PBEsol gives WMoO5 in Amm2 a mass density of 6.522 g/cm^3, an avg. NN distance rNN of 1.897 Å, a cell length a of 3.788 Å, a lattice parameter b of 3.723 Å, a c of 12.99 Å and an average distance from the Mo site to the atoms in its nearest-neighbour shell of 1.888 Å.

SevenNet-l3i5 (machine-learned potential) predicts that RuCoCu4Al6 in P2/m has an average volume per atom of 13.8 Å3/atom.

HSE06 predicts that Bi2ScLaO6 in R3 has a computed lowest direct bandgap of 4.218 eV.

LDA predicts that InBiSe2Te in R3m (remark: doubtful: the gap is so narrow that the bands may be inverted) has a reciprocal of the direction-averaged inverse hole effective mass of 0.227 mₑ.

r2SCAN predicts that D019 GaTi3 in P63/mmc (-1.5% axial strain in the [11-20] direction) (remark: without LO-TO splitting) has a highest-frequency Γ mode without LO–TO splitting of 300 1/cm.

PBEsol gives Al3Mn6TaAs3 in P-6m2 (biaxial ε∥ = -3.6%, (0001) plane) an average volume per atom of 12.7 Å3/atom.

PBEsol gives Cr2Nb3N5 in C2/m (biaxial ε∥ = +3.6%, (100) plane) a net magnetic moment μ of 0.53 μB per atom.

PBEsol predicts that SnSiO4 in I41md has a C13 of 156.4 GPa, a C33 of 569.8 GPa, a C44 of 98.14 GPa, a Hill-averaged Poisson ratio of 0.307, a polycrystalline longitudinal elastic wave velocity vl of 7.688 km s⁻¹ and a vt (polycrystal) of 4.054 km s⁻¹.

LDA gives Cd4S3Te in P3m1 (biaxial ε∥ = -2.4%, (0001) plane) a strain energy of 9.360 meV per atom and an avg. in-plane stress (+ = tension) of -2.411 GPa.

SevenNet-l3i5+D3(BJ) (machine-learned potential) gives As2Te2S in R3m a formation enthalpy of -0.05 eV/atom.

PBE gives a 2D slab of GeBi2Te4 (biaxially strained in plane by +2%) a strain energy of 5.339 meV per atom and an avg. in-plane σ2D (tension > 0) of 1.831 N/m.

LDA predicts that zeta-Ta4C3 in R-3m has a computed band gap Eg of 0.00 eV.

PBE+D3(BJ) gives NbTaLi2P2Cl2 in P-6m2 a computed band gap Eg of 0.00 eV.

non-SCC DFTB+LJ (tight binding) gives boron nitride in P63/mmc (biaxial ε∥ = +3.6%, (0001) plane) a computed lowest direct bandgap of 3.402 eV. Experiment gives BN (hexagonal (layered), P63/mmc) a smallest direct gap of 6.42 eV (film, 300 K, photocurrent excitation spectroscopy).

PBEsol gives WC2 in P6222 a density of states N(E) averaged over approximately EF ± 0.2 eV of 0.317 states/eV per atom.

LDA gives body-centered cubic nickel a net magnetic moment μ of 0.37 μB per atom. In the lab, Ni (bcc, Im-3m) shows a saturation moment per atom of 0.52 μB (film, grown on GaAs(100), thickness up to 3.5 nm).